B2 MgAg, biaxially strained by -1.5% in the (001) plane by TPSS → volume per atom 17.9 A^3/atom [experiment: unstrained MgAg (Pm-3m): volume 18.00 Å³/atom (diffraction)]
cobalt nickel oxide (CoNiO2) (R-3m) by rigid-ion Morse (force field) → volume per atom 9.4 A^3/atom
In5P2Sb3 (R3m) by GGA-PBEsol → volume per atom 30.7 A^3/atom
AgCuSn8 intermetallic (C222) by r²SCAN → volume per atom 24.8 A^3/atom
tantalum niobium molybdenum carbide (TaNb3Mo2C3) (P3m1) by PET-OMat-S (machine-learned potential) → volume per atom 13.7 A^3/atom
iron manganese boride (FeMnB) (Fmmm) by MACE-MPA-0 (machine-learned potential) → volume per atom 8.7 A^3/atom
AlBNP (P-6m2), at 2 GPa by PBEsol+D3(BJ) → volume per atom 13.5 A^3/atom
SnPtS2Se2 (P3m1) by rev-vdW-DF2 → volume per atom 22.6 A^3/atom
Nb2AsP (Cm), uniaxial strain ε = -1% along [100] by PET-OMAD-S (machine-learned potential) → volume per atom 16.3 A^3/atom
ZnHgSeTe (Pmm2), biaxially strained by +3% in the (001) plane by Stillinger-Weber (force field) → volume per atom 28.7 A^3/atom
CsCuCl3 (cesium copper trichloride) (P6_3/mmc), at 1 GPa by GGA-PBE → volume per atom 26.6 A^3/atom [experiment: CsCuCl3 (P6122) at ambient pressure: volume 26.94 Å³/atom (diffraction)]
NiO (Fm-3m) by LAK (remark: not the ground state; doubtful) → volume per atom 9.5 A^3/atom [experiment: volume 9.08 Å³/atom (diffraction)]
SnSiO4 (Cmmm) by r²SCAN → volume per atom 9.9 A^3/atom
WS3 (tungsten trisulfide) (P6/mmm), at 1 GPa by GFN1-xTB (tight binding) → volume per atom 27.3 A^3/atom
calcium lanthanum titanium oxide (CaLaTi2O6) (Fm-3m), at 4.5 GPa by r²SCAN → volume per atom 11.6 A^3/atom
CuGeSb2S5 (P3m1), +1% biaxial strain in the (0001) plane by LDA → volume per atom 19.6 A^3/atom
orthorhombic cesium lead bromide, uniaxial strain ε = +1% along [100] by MACE-MPA-0+D3(BJ) (machine-learned potential) → volume per atom 38.0 A^3/atom [experiment: unstrained CsPbBr3 (Pnma): volume 39.83 Å³/atom (diffraction)]
TmNi2Al3 intermetallic (P6/mmm) by GGA-PBE → volume per atom 15.6 A^3/atom
Sn2Si3CGe4 (R3m), biaxially strained by +3% in the (0001) plane by GGA-PBE → volume per atom 23.4 A^3/atom
indium gallium aluminum nitride (In2GaAlN4) (Pm), uniaxial strain ε = +1% along [001] by PET-MAD-S 1.6 (machine-learned potential) → volume per atom 13.2 A^3/atom
Ca2PI (R-3m) by CHGNet 0.3.0 (machine-learned potential) → volume per atom 30.2 A^3/atom [experiment: volume 29.75 Å³/atom (diffraction)]
tungsten molybdenum selenide (WMoSe4) (P-3m1) by rev-vdW-DF2 → volume per atom 20.6 A^3/atom
ScB12 (scandium dodecaboride) (Fm-3m) by RPBE → volume per atom 7.8 A^3/atom [experiment: volume 7.80 Å³/atom (diffraction)]
TiW3 (Ama2) by GGA-PBEsol → volume per atom 15.7 A^3/atom